First-principles data

[DFT-PBE] monoclinic NiP2 (C2/c), (001) surface, 12.1 Å film (remark: doubtful): computed band gap = 0.00 eV [expt.: bulk NiP2 (monoclinic, C2/c): band gap 0.5 eV (polycrystal, thermal gap extrapolated to 0 K, resistivity vs temperature)]
[r²SCAN+rVV10] zircon lutetium orthovanadate: computed band gap = 3.32 eV [expt.: band gap 3.87 eV (luminescence excitation spectra)]